tetragonal burnt lime (P42/mnm, tetragonal) by PBEsol => volume 18.0 Å³/atom [experiment: CaO (Fm-3m): volume = 13.95 Å³/atom (298 K, diffraction)]
trigonal strontium disilicide (P-3m1, trigonal) by OFR2 => formation energy -0.41 eV/atom [experiment: SrSi2 (I41/amd): formation enthalpy = -120.9 kJ/mol (298 K, Knudsen effusion mass spectrometry and weight loss)]
MgTiGa2 (P4/mmm) by AM05 => formation energy -0.36 eV/atom
triclinic AgAlSeSiTe3 (P1, triclinic) by r2SCAN => highest zone-centre vibration of the computed cell 380.6 cm⁻¹, energy of mixing from AgAlSiTe4 and AgAlSiSe4 in the I-4 structure 10.14 meV/atom
orthorhombic ordered Cs0.5Rb0.5Li2Bi (Pmm2, orthorhombic) by LDA => elastic Debye temperature 167.0 K
orthorhombic ordered MgHf0.5Ti0.5Ag4 (Immm, orthorhombic) by PET-OMAD-S (machine-learned potential) => transverse speed of sound in a polycrystal 1.914 km/s, elastic Debye temperature 248.6 K
tetragonal KCuCl2 (potassium copper chloride) (I-42d, tetragonal), +1.5% biaxial strain in the (001) plane, other dimensions held by r2SCAN+D4 => energy relative to the unstrained cell 2.740 meV/atom, mean in-plane stress, positive in tension 1.186 GPa
trigonal HfSnS4 (hafnium tin sulfide) (P3m1, trigonal), +1.5% uniaxial strain along [1-100] by r2SCAN+D3(BJ) => calculated smallest direct gap 2.107 eV
orthorhombic ordered ScAgAl0.5Ga0.5 (Amm2, orthorhombic) by optPBE-vdW (remark: doubtful: the cell and its end members may not have kept one structure) => energy of mixing from ScAgGa and ScAgAl in the P-6m2 structure -0.410 meV/atom
orthorhombic ordered BaZn0.5Cd1.5Ge2 (C222, orthorhombic) by PET-MAD-S 1.6 (machine-learned potential) => formation energy -0.42 eV/atom
dolomite-type CdMgC2O6 (R-3) by HSE06 => volume 10.4 Å³/atom [experiment: volume = 10.30 Å³/atom (diffraction)]
CaHfSiO5 (C2/c) by r2SCAN+D3(BJ)-ATM => mean electronic relative permittivity 3.342, long-wavelength refractive index (mean over directions) 1.828
Gd2In (P63/mmc) by PET-OMat-S (machine-learned potential) => formation energy -0.41 eV/atom
tetragonal Sc-Ir-Sn compound Sc2IrSn (P4/mmm, tetragonal) by SevenNet-0 (machine-learned potential) => lowest optical phonon at the zone centre (negative if imaginary) 42.85 cm⁻¹
tetragonal Ca2LaNbO6 (calcium lanthanum niobium oxide) (I4/m, tetragonal) by r2SCAN+rVV10 => calculated band gap 3.43 eV
LaLuScCd3 (I4/mmm), on the lattice of LaLuScAg3 by r2SCAN => lowest optical phonon at the zone centre (negative if imaginary) 28.16 cm⁻¹